| Formula | Space group | Case | Functional | Calculated lowest direct band-gap energy E_dir [eV] | experimental value |
|---|---|---|---|---|---|
| Be2MgN2 | P-3m1 | - | HSE06@PBE | 6.536 | - |
| ordered GaP0.25As0.75 | R3m | +0.5% biaxial strain in the (0001) plane | PBE0 | 1.807 | GaP0.25As0.75 (alloy, F-43m): band gap = 1.72 eV (film, photoluminescence) |
| ordered InSe0.5S0.5 | - | sheet, -1.2% biaxial strain in its plane | PBEsol | 1.903 | - |
| 2H-tungsten diselenide | - | at 0.5 GPa | LDA | 1.617 | WSe2 (2H, P63/mmc) at ambient pressure: smallest direct gap = 1.78 eV (single crystal, 117 K, A exciton series limit, n = 2 to 5, thickness above 200 nm, exciton absorption series) |
| ordered MoS1.5Te0.5 | P3m1 | -0.75% uniaxial strain along [0001] | PBE+D3(BJ) | 0.976 | - |
| CdS | P63mc | on the lattice of CdSe | revPBE | 0.937 | unstrained CdS (hexagonal, P63mc): band gap = 2.42 eV |
| Lu2Si2O7 | C2/m | +1% biaxial strain in the (001) plane | SCAN | 5.162 | unstrained Lu2Si2O7 (C2/m): optical gap = 7.15 eV (10 K, exciton peak in synchrotron VUV luminescence excitation) |
| SrTiO3 | Amm2 | on the lattice of BaTiO3 | GW (G₀W₀@PBE) | 4.517 | unstrained SrTiO3 (cubic perovskite, Pm-3m): smallest direct gap = 3.75 eV |